Calculated properties

According to GGA-PBE, the (001) facet of B20 NiSi (6.8 Å thick film) has a density of states within about 0.2 eV of the Fermi level of 0.383 states/eV per atom.
At the GGA-PBEsol level, the (11-20) facet of SnSi4C3Ge2 in No. 160 (7.0 Å thick film) shows a density of states within about 0.2 eV of the Fermi level of 0.211 states/eV per atom.
At the GGA-PBE level, the (100) facet of ordered Zr0.5Ti0.5Si in No. 31 (3.7 Å thick film) shows a density of states within about 0.2 eV of the Fermi level of 0.734 states/eV per atom.
At the LDA+SOC level, a 2D slab of TiSbSe2Te2 in No. 6 (2 layers thick) shows a density of states within about 0.2 eV of the Fermi level of 0.364 states/eV per atom.
According to PBE+D3(BJ), a sheet of ZrCl in R-3m (3 layers) (remark: doubtful) has a density of states within about 0.2 eV of the Fermi level of 0.239 states/eV per atom.
At the GGA-PBE level, a (110)-oriented slab of AlTa (roughly 12 Å in thickness, a {100} face of the cubic parent, outermost aluminum substituted with cobalt) shows a density of states within about 0.2 eV of the Fermi level of 1.051 states/eV per atom.
According to PBE+D3(BJ), the (010) facet of Sn4Cu in No. 68 (18.1 Å thick film) has a density of states within about 0.2 eV of the Fermi level of 0.512 states/eV per atom.
At the GGA-PBEsol level, the (11-20) facet of NbSbF in No. 160 (4.6 Å thick film) shows a density of states within about 0.2 eV of the Fermi level of 0.369 states/eV per atom.
According to GGA-PBEsol, HfPdAl in F-43m has a density of states within about 0.2 eV of the Fermi level of 1.783 states/eV per atom and a mean Fermi velocity of 1.521 10⁵ m/s.
At the GGA-PBE level, NbHfC2 in No. 166 shows a density of states within about 0.2 eV of the Fermi level of 0.309 states/eV per atom and a mean Fermi velocity of 6.512 10⁵ m/s.
When Fe3Ge (Pm-3m) is measured, the ordered moment is 2.2 μB (for Fe, by magnetisation measurements). At the r²SCAN level, L12 Fe3Ge shows a density of states within about 0.2 eV of the Fermi level of 0.406 states/eV per atom, a mean Fermi velocity of 5.180 10⁵ m/s, a spin polarisation near the Fermi level of 9.28 % and a largest spin moment on one atom of 2.708 μB.
According to GGA-PBE, a 2D slab of Nb3HfS8 in No. 164 (2 layers thick) has a density of states within about 0.2 eV of the Fermi level of 0.454 states/eV per atom.
According to vdW-DF2, Ni2B in No. 140 has a density of states within about 0.2 eV of the Fermi level of 0.601 states/eV per atom.
According to GGA-PBEsol, ZrN in P63/mmc has a density of states within about 0.2 eV of the Fermi level of 0.344 states/eV per atom and a mean Fermi velocity of 5.678 10⁵ m/s.
According to GGA-PBE, the (110) facet of AlNi2Sb in No. 25 (9.6 Å thick film) has a density of states within about 0.2 eV of the Fermi level of 0.457 states/eV per atom.
According to GGA-PBEsol, the (100) facet of costibite (CoSbS) (8.9 Å thick film) has a density of states within about 0.2 eV of the Fermi level of 0.689 states/eV per atom.